DFT results

| Formula | Symmetry | Case | experimental value | Functional | V/N [A^3/atom] |
|---|---|---|---|---|---|
| cubic antiperovskite Ba3NAs | - | - | - | PET-OMat-S (machine-learned potential) | 33.0 |
| Ca1 O2 Ru1 Se1 | No. 123 | at 5 GPa | - | LDA | 14.7 |
| CuPd2AuSn2 | P-3m1 | at 2.5 GPa | - | r²SCAN | 16.8 |
| ordered Ge0.5Sn2.5N4 | No. 216 | -3% uniaxial strain along [001] | - | PET-OMat-S (machine-learned potential) | 12.9 |
| B2 IrAl | No. 221 | - | - | CHGNet 0.3.0 (machine-learned potential) | 13.7 |
| Ag1 In1 O6 Zr2 | No. 121 | - | - | r²SCAN | 12.9 |
| Hf1 Li2 O6 W1 | No. 83 | - | - | PET-MAD-S 1.6 (machine-learned potential) | 11.5 |
| Ge2 Ti1 | No. 71 | - | Ge2 Ti1 (Fddd): volume = 15.97 Å³/atom (diffraction) | r²SCAN | 16.0 |
| Au1 I1 | No. 63 | - | Au1 I1 (P42/ncm): volume = 32.48 Å³/atom (diffraction) | PET-MAD-S 1.6 (machine-learned potential) | 29.0 |
| O4 Ti1 V1 | No. 7 | +1.5% uniaxial strain along [001] | - | PBE | 10.5 |
| Al2 As2 Ga1 P1 | No. 119 | at 2 GPa | - | r²SCAN | 21.5 |
| N2 V1 Zr1 | No. 164 | -4.5% biaxial strain in the (0001) plane | - | SevenNet-l3i5 (machine-learned potential) | 10.2 |
| SnSi3O8 | C2 | -1.5% biaxial strain in the (001) plane | - | PBEsol | 15.2 |
| In3Al5P8 | Cm | - | - | PBEsol | 22.1 |
| In8 S3 Se3 Te2 | No. 156 | +1.6% uniaxial strain along [1-100] | - | PBE+D3(BJ) | 29.9 |
| Sr2ZnMoO6 | Fm-3m | - | Sr2ZnMoO6 (I4/m): volume = 12.46 Å³/atom (diffraction) | PET-OMat-S (machine-learned potential) | 12.9 |